r²SCAN+SOC gives delta-yttrium dihydride a N(E) within ~0.4 eV of EF of 0.215 states/eV per atom, a ħω_p (directional average) of 4.741 eV and a direction-averaged ρλ of 15.10 10⁻¹⁶ Ω m². Experimentally, YH2 (Fm-3m) has a plasma energy of 4.45 eV (film, ellipsometry). DFT-LDA gives CuInTe2 [No. 113] (on the lattice of ScCuTe2) a N(E) within ~0.4 eV of EF of 0.529 states/eV per atom. HSE06 hybrid DFT gives Pd4Ru2Sc3Zr3 [No. 139] (+1.6% biaxial strain in the (110) plane, other dimensions held) a N(E) within ~0.4 eV of EF of 0.497 states/eV per atom, a strain energy of 9.458 meV per atom and an average in-plane stress (tensile positive) of 5.063 GPa. r²SCAN+D3(BJ) gives Hf3S6SeTaTe [No. 8] a N(E) within ~0.4 eV of EF of 0.345 states/eV per atom, a highest phonon frequency at q = 0 for the cell used in the calculation of 329.9 cm⁻¹ and an alloy formation enthalpy from the C2/m parent compounds Hf3TaS6Se2 and Hf3TaS6Te2 of 2.262 meV per atom. BEEF-vdW predicts that Li4Ta3W3 [No. 38] has a N(E) within ~0.4 eV of EF of 0.847 states/eV per atom. DFT (PBEsol) predicts that Ni4Mg3In5 [P-43m] (on the lattice of Pt4Mg3In5) has a N(E) within ~0.4 eV of EF of 0.583 states/eV per atom. HISS predicts that Al4AuZn [No. 141] (on the lattice of NiZnAl4) has a N(E) within ~0.4 eV of EF of 0.176 states/eV per atom. HSE06 hybrid DFT predicts that Bi3GaO [No. 221] has a N(E) within ~0.4 eV of EF of 0.631 states/eV per atom and a highest phonon frequency at q = 0 for the cell used in the calculation of 237.4 cm⁻¹. r2SCAN meta-GGA predicts that indium antimonide-IV [No. 63] (-1.2% uniaxial strain along [100]) (remark: doubtful: it relaxed to a cell whose proportions differ from the given one's by over 8%) has a N(E) within ~0.4 eV of EF of 0.371 states/eV per atom, a strain energy of 1.141 meV per atom and a uniaxial stress σ (positive in tension) of -1.209 GPa. DFT (PBEsol) gives ZrTa2AlC2 [P63/mmc] a N(E) within ~0.4 eV of EF of 0.276 states/eV per atom, a G_VRH of 142.8 GPa, a VRH Young's modulus of 349.0 GPa, an elastic modulus C11 of 388.9 GPa, an elastic modulus C12 of 117.3 GPa and an elastic modulus C13 of 129.2 GPa. optB88-vdW gives Ge6PbSi2Sn7 [No. 6] a N(E) within ~0.4 eV of EF of 0.113 states/eV per atom. r2SCAN meta-GGA predicts that NTiZr [No. 65] has a N(E) within ~0.4 eV of EF of 0.507 states/eV per atom, a highest phonon frequency at q = 0 for the cell used in the calculation of 577.5 cm⁻¹ and an alloy formation enthalpy from the Pnnm parent compounds Zr2N and Ti2N of 33.41 meV per atom. HSE06 hybrid DFT predicts that Sr2LaAl9 [R-3m] (on the lattice of Ca2LaAl9) has a N(E) within ~0.4 eV of EF of 0.370 states/eV per atom. HSEsol predicts that AuSn [I4/mmm] has a N(E) within ~0.4 eV of EF of 0.415 states/eV per atom. HSE06+D3(BJ) predicts that Te8Ti3Zr [No. 166] (-0.5% uniaxial strain along [1-100]) (remark: doubtful) has a N(E) within ~0.4 eV of EF of 0.243 states/eV per atom. optB86b-vdW gives SiTaZr [No. 139] a N(E) within ~0.4 eV of EF of 0.519 states/eV per atom. HSE06 hybrid DFT predicts that Hg2Mg2P4Sr3 [No. 164] has a N(E) within ~0.4 eV of EF of 0.300 states/eV per atom, a G_VRH of 30.15 GPa, a VRH Young's modulus of 75.77 GPa, an elastic modulus C11 of 109.0 GPa, an elastic modulus C12 of 36.11 GPa and an elastic modulus C13 of 26.91 GPa. OFR2 predicts that fluorite-type PtSn2 (remark: doubtful) has a N(E) within ~0.4 eV of EF of 0.413 states/eV per atom. vdW-DF-C09 predicts that SrTaO2 [C2/m] has a N(E) within ~0.4 eV of EF of 0.500 states/eV per atom. DFT (PBEsol) predicts that Li3Co4Ni2Ge3 [Imm2] has a N(E) within ~0.4 eV of EF of 0.451 states/eV per atom, a G_VRH of 98.39 GPa, a VRH Young's modulus of 246.8 GPa, a highest phonon frequency at q = 0 for the cell used in the calculation of 504.2 cm⁻¹, an alloy formation enthalpy from the Fm-3m parent compounds LiCo2Ge and LiNi2Ge of -13.94 meV per atom and a Hill-averaged Poisson ratio of 0.254. HISS gives C3TaTiV [No. 5] a N(E) within ~0.4 eV of EF of 0.274 states/eV per atom. DFT (PBEsol) predicts that Au5Sn [P-1] has a N(E) within ~0.4 eV of EF of 0.326 states/eV per atom and a highest phonon frequency at q = 0 for the cell used in the calculation of 133.4 cm⁻¹. DFT (PBEsol) predicts that Au4PbSb4Sn [No. 12] has a N(E) within ~0.4 eV of EF of 0.484 states/eV per atom, a highest phonon frequency at q = 0 for the cell used in the calculation of 129.5 cm⁻¹ and an alloy formation enthalpy from the R-3m parent compounds Au2SnSb2 and Au2PbSb2 of 1.376 meV per atom. DFT (PBEsol) gives Bi3Hf4SbZn4 [No. 107] a N(E) within ~0.4 eV of EF of 0.433 states/eV per atom, a highest phonon frequency at q = 0 for the cell used in the calculation of 179.0 cm⁻¹ and an alloy formation enthalpy from the P4/nmm parent compounds ZnHfBi and ZnHfSb of 4.878 meV per atom. DFT (PBEsol) predicts that Nb6PdRh [No. 200] has a N(E) within ~0.4 eV of EF of 0.984 states/eV per atom, a G_VRH of 82.58 GPa, a VRH Young's modulus of 219.2 GPa, a highest phonon frequency at q = 0 for the cell used in the calculation of 265.8 cm⁻¹, an alloy formation enthalpy from the Pm-3n parent compounds Nb3Rh and Nb3Pd of -0.586 meV per atom and a Hill-averaged Poisson ratio of 0.328. DFT (PBEsol) predicts that NbSi4V3Y4 [No. 121] (remark: doubtful: two programs disagree under PBEsol) has a N(E) within ~0.4 eV of EF of 0.805 states/eV per atom. r²SCAN-L predicts that Nb3WO8 [Pm-3m] (+0.8% uniaxial strain along [111]) has a N(E) within ~0.4 eV of EF of 1.159 states/eV per atom, a strain energy of 0.238 meV per atom and a uniaxial stress σ (positive in tension) of 1.145 GPa. r²SCAN+SOC gives RhRuZr4 [No. 123] a N(E) within ~0.4 eV of EF of 0.801 states/eV per atom. r²SCAN+D3(BJ) predicts that PtSnTe8Zr2 [No. 156] has a N(E) within ~0.4 eV of EF of 0.296 states/eV per atom. WC gives BN3Sc2 [No. 12] a N(E) within ~0.4 eV of EF of 0.137 states/eV per atom. r²SCAN-L predicts that Si2YZn2 [No. 123] has a N(E) within ~0.4 eV of EF of 0.302 states/eV per atom. WC predicts that Si5C [P-6m2] (-3% uniaxial strain along [1-100]) has a N(E) within ~0.4 eV of EF of 0.135 states/eV per atom.